| Formula | Symmetry | Functional | Atomic volume [Å³/atom] | experiment |
|---|---|---|---|---|
| B2 TmAu | - | r²SCAN | 22.5 | volume = 21.80 Å³/atom (diffraction) |
| AlGa₃Te₁₀ | P1, no. 1 | r²SCAN+D3(BJ) | 32.2 | - |